compound  space group  case  method  result  measured
AgK5O2Te  P4/mmm  -  MACE-MPA-0 (machine-learned potential)  shear modulus (VRH average) 10.90 GPa; Hill-averaged Young's modulus 28.23 GPa; elastic constant C11 41.41 GPa; elastic constant C12 7.83 GPa; elastic constant C13 15.18 GPa; elastic constant C33 50.93 GPa  -
InCdCuS3  Cm  -  PET-OMAD-S (machine-learned potential)  shear modulus (VRH average) 21.04 GPa; Hill-averaged Young's modulus 57.15 GPa; ν_VRH 0.358; aggregate compressional wave velocity VP 4.425 km/s; S-wave velocity of the polycrystalline material 2.079 km/s; Debye characteristic temperature from elastic data 248.6 K  -
NbNaSe2  P63/mmc  -  DFT-PBEsol  shear modulus (VRH average) 42.82 GPa; Hill-averaged Young's modulus 106.2 GPa; elastic constant C11 138.0 GPa; elastic constant C12 40.43 GPa; elastic constant C13 35.95 GPa  -
CdHg4Se4Te  Imm2  -  MACE-MPA-0 (machine-learned potential)  shear modulus (VRH average) 13.48 GPa; Hill-averaged Young's modulus 36.22 GPa; ν_VRH 0.344; aggregate compressional wave velocity VP 2.839 km/s; S-wave velocity of the polycrystalline material 1.386 km/s; Debye characteristic temperature from elastic data 145.8 K  -
Hg3SSeTe  Cm  -  SevenNet-0 (machine-learned potential)  shear modulus (VRH average) 8.30 GPa; Hill-averaged Young's modulus 23.24 GPa; ν_VRH 0.400; aggregate compressional wave velocity VP 2.598 km/s; S-wave velocity of the polycrystalline material 1.060 km/s; Debye characteristic temperature from elastic data 113.1 K  -
MnBa2H7  Cm  -  PET-OMat-S+D3(BJ) (machine-learned potential)  shear modulus (VRH average) 9.73 GPa; Hill-averaged Young's modulus 26.96 GPa; ν_VRH 0.386; aggregate compressional wave velocity VP 3.470 km/s; S-wave velocity of the polycrystalline material 1.498 km/s; Debye characteristic temperature from elastic data 214.9 K  -
GaBa3O  Pm-3m  -  MACE-MPA-0 (machine-learned potential)  shear modulus (VRH average) 17.12 GPa; Hill-averaged Young's modulus 43.34 GPa; elastic constant C11 54.39 GPa; elastic constant C12 19.05 GPa; elastic constant C44 16.76 GPa; ν_VRH 0.266  -
GaB2P3  P3m1  -  SevenNet-0 (machine-learned potential)  shear modulus (VRH average) 46.86 GPa; Hill-averaged Young's modulus 124.3 GPa; elastic constant C11 181.2 GPa; elastic constant C12 86.24 GPa; elastic constant C13 82.68 GPa; elastic constant C33 210.5 GPa  -
V2Li2MgBaO8  P-3  -  DFT-PBEsol  shear modulus (VRH average) 46.97 GPa; Hill-averaged Young's modulus 118.7 GPa; elastic constant C11 149.2 GPa; elastic constant C12 59.06 GPa; elastic constant C13 49.51 GPa  -
MoWNbTa  P4mm  -  SevenNet-0 (machine-learned potential)  shear modulus (VRH average) 38.32 GPa; Hill-averaged Young's modulus 109.1 GPa; elastic constant C11 296.1 GPa; elastic constant C12 211.3 GPa; elastic constant C13 207.2 GPa; elastic constant C33 297.6 GPa  MoWNbTa (Im-3m): Young's modulus 220 GPa (296 K, from compression stress-strain curve, compression test)
ZnCdC2N4  R-3m  1 + 1 superlattice  DFT-PBEsol  shear modulus (VRH average) 23.46 GPa; Hill-averaged Young's modulus 65.64 GPa; elastic constant C11 120.5 GPa; elastic constant C12 75.42 GPa; elastic constant C13 86.53 GPa; elastic constant C33 335.3 GPa  -
La2Zr2O7  C2/m  -  DFT (r2SCAN)  shear modulus (VRH average) 23.32 GPa; Hill-averaged Young's modulus 64.90 GPa; ν_VRH 0.391; aggregate compressional wave velocity VP 5.245 km/s; S-wave velocity of the polycrystalline material 2.217 km/s  La2Zr2O7 (Fd-3m): Young's modulus 236.2 GPa (polycrystal, 95.5% dense, pulse-echo), Poisson's ratio 0.28, longitudinal speed of sound 6.371 km/s (polycrystal, 98.75% dense, ultrasonic reflection), transverse speed of sound 3.72 km/s (polycrystal, 98.75% dense, ultrasonic reflection); La2Zr2O7 (pyrochlore, Fd-3m): shear modulus 94.2 GPa (ceramic, 298 K, fully dense value, ultrasonic pulse-echo)